WC gives CdZnSi2As4 in I-4 a calculated band gap E$_g$ of 0.74 eV.
DFT-PBEsol gives La$_3$Y$_3$Bi$_3$Te$_2$Se in Cm a longitudinal wave velocity of the polycrystalline aggregate of 3.758 km/s, a polycrystalline transverse sound velocity of 2.080 km/s and an elastic Debye temperature θ$_D$ of 220.5 K.
PET-OMAD-S (machine-learned potential) predicts that InGa$_2$N$_3$ in Imm2 (at 7.5 GPa) has an atomic volume of 12.1 Å³/atom.
MACE-MPA-0+D3(BJ) (machine-learned potential) gives Ba$_2$InO$_3$Br in P4/nmm an E$_{form}$ of -2.45 eV per atom.
HSEsol predicts that WPdPt in Cmcm has a calculated band gap E$_g$ of 0.00 eV.
optB86b-vdW gives B1 hafnium(III) nitride (+5.4% shear strain between [110] and [001]) (remark: doubtful) a total energy per atom referenced to zero strain of 11.40 meV/atom.
DFT-r2SCAN gives In2AlNAs2 in P3m1 an E$_{form}$ of -0.31 eV per atom.
DFT-HSE06 predicts that Ga$_2$AlPSb$_2$ in P3m1 (-2% biaxial strain in the (10-10) plane) has an atomic volume of 25.4 Å³/atom.
DFT-r2SCAN gives Rb2AcYTe4 in P2/m an average distance between Te and its 6 nearest neighbours of 3.468 angstrom.
r2SCAN+D4 gives CsCaP in P4/nmm (+1% biaxial strain in the (001) plane, other dimensions held) a lowest optical-branch frequency at the BZ center (negative for an imaginary mode) of 48.54 cm-1, a direction-averaged optical dielectric constant of 5.249, a static refractive index n(0) averaged over directions of 2.291 and an extraordinary minus ordinary refractive index of -0.056.
DFT-r2SCAN predicts that LaCuO$_2$ in P6$_3$/mmc (remark: without LO-TO splitting) has a highest-frequency Γ mode without LO–TO splitting of 710 cm-1. As measured, LaCuO2 (3-layer polytype, R-3m) has a highest zone-centre phonon of 652 cm⁻¹ (powder, Raman).
DFT-PBEsol predicts that 6H-SiC in P63mc has a static ε$_r$ of 10.6. In the lab, it shows a static permittivity of 9.7 (6H).
DFT-HSE06 gives SnSi7 in Pmm2 (at 0.5 GPa) a calculated minimum direct band gap of 0.946 eV.
DFT-r2SCAN gives NaZnP in P63/mmc a harmonic mean of the directional hole effective masses of 0.238 m0.
WC gives ZnGaAsS in R3m (on the lattice of CdGaAsS) a calculated minimum direct band gap of 0.235 eV.
DFT-r2SCAN gives Rb$_2$I$_2$BrCl in Cm (+1.12% shear strain between [001] and [010]) an average nearest-neighbor distance of 3.082 angstrom, a shortest center-to-vertex distance in the Rb coordination polyhedron of 3.340 angstrom and a longest Rb bond length in the first coordination shell of 3.878 angstrom.
DFT-HSE06 gives delta-Al$_3$Ni$_2$ (-2% uniaxial strain along [11-20]) an average DOS within approximately ±0.2 eV of the Fermi level of 0.204 states/eV per atom, a total energy per atom referenced to zero strain of 3.693 meV/atom and a uniaxial stress (tension positive) of -4.496 GPa.
DFT-PBEsol predicts that SrCu$_3$SO$_3$ in Pm has an E$_{form}$ of -0.92 eV per atom.
DFT-HSE06 gives Cu$_2$CdSnSe$_3$Te in Cm an electron effective mass m* of 0.08 m0.
DFT-HSE06 gives ε-iron monosilicide in P2$_1$3 (+1% biaxial strain in the (001) plane) an atomic volume of 10.7 Å³/atom.
PET-OMat-S (machine-learned potential) predicts that ZrVSb in I4/mmm has a C44 of 39.49 GPa, a Poisson's ratio (Hill) of 0.332, a longitudinal wave velocity of the polycrystalline aggregate of 4.969 km/s, a polycrystalline transverse sound velocity of 2.494 km/s and an elastic Debye temperature θ$_D$ of 309.3 K.
B1WC predicts that GaAl$_2$BP$_4$ in Amm2 has a calculated minimum direct band gap of 1.782 eV.
DFT (LDA) predicts that Cu$_2$CdSnSe$_2$Te$_2$ in Fmm2 has an atomic volume of 26.2 Å³/atom.
LAK gives Y2Ir2Ag in Immm an average DOS within approximately ±0.2 eV of the Fermi level of 0.480 states/eV per atom.
DFT-HSE06 gives YPd in Cmcm (+2.4% uniaxial strain along [010], other dimensions held) a calculated band gap E$_g$ of 0.00 eV.
MS0 gives lithium aluminium oxide in P4$_1$2$_1$2 a calculated minimum direct band gap of 5.514 eV.
DFT-PBEsol gives spinel dimagnesium silicate (remark: without LO-TO splitting) a highest-frequency Γ mode without LO–TO splitting of 808 cm-1. In the lab, it shows a highest zone-centre phonon of 834 cm⁻¹ (Raman).
DFT-PBEsol gives LiGaC in F$\bar{4}$3m an electron effective mass m* of 0.30 m0.
DFT-r2SCAN predicts that RbZn$_5$ in P6/mmm has a ρ$_{0λ}$ along c of 6.633 10⁻¹⁶ Ω m².
DFT-r2SCAN gives Sc$_9$Hf$_2$Zr in Immm (-1.5% uniaxial strain along [010]) a calculated band gap E$_g$ of 0.00 eV.
mBJ predicts that RbScTe$_2$ in R$\bar{3}$m (+1% uniaxial strain along [1-100], other dimensions held) has a calculated minimum direct band gap of 1.790 eV.
r2SCAN+SOC gives Sc$_2$Si in Cmcm (on the lattice of Y2Si) an average DOS within approximately ±0.2 eV of the Fermi level of 0.641 states/eV per atom.